| Formula | Space group | Case | Theory | Remark | Result | experimental value |
|---|---|---|---|---|---|---|
| IrN2 | P21/c | Ta at the Ir position, on 1 of 12 sublattice sites | DFT-r2SCAN | - | lattice parameter along the a axis 4.861 Å; lattice constant b 4.916 Å; c lattice constant 4.890 Å; mean distance between the dopant and its 6 nearest neighbours 2.123 Å; volumetric strain based on volume per atom 1.190 % | - |
| Ni2FeAlC | P4/mmm | - | DFT-PBEsol | - | mean density of states in a window of roughly ±0.4 eV centred on EF 0.542 states/eV per atom; spin polarization near EF 11.73 %; GH 96.82 GPa; Young's modulus E in the Hill approximation 252.8 GPa; elastic modulus C11 428.8 GPa; elastic modulus C12 132.7 GPa | - |
| Al4Ti2Hf | I4/mmm | Pb at the Al position, on 1 of 16 sublattice sites | MS-PBEl | doubtful: it includes the strain energy of another functional's geometry | substitution energy 0.89 eV | - |
| CdZn4S5 | Imm2 | (100) surface, 3.8 Å film | HSEsol | - | theoretical lowest direct bandgap 3.703 eV | CdZn4S5 (alloy, F-43m): band gap 3.25 eV (film, 190 nm, optical absorption) |
| (110) Zn3Ni4Mn2 surface | C2/m | 9.9 Å thick film | DFT-PBEsol | - | mean density of states in a window of roughly ±0.2 eV centred on EF 0.579 states/eV per atom; spin polarization near EF -12.88 %; highest spin moment of any atom 3.758 μB | - |
| Co2Fe2Mn3 | R-3m | - | MACE-MPA-0 (machine-learned potential) | - | heat of formation 0.07 eV atom⁻¹ | - |
| MoTaS4 | Pc | freestanding sheet, 1 ML | r2SCAN+D3(BJ) | - | mean nearest-neighbour distance 2.419 Å; z_max − z_min of the atomic positions 3.094 Å; lattice parameter along the a axis 5.644 Å; lattice constant b 6.529 Å | - |
| (110) AgBaAsTe3 surface | P21/m | 11.6 Å thick film | DFT-HSE06 | - | E_vac − E_VBM 4.52 eV | - |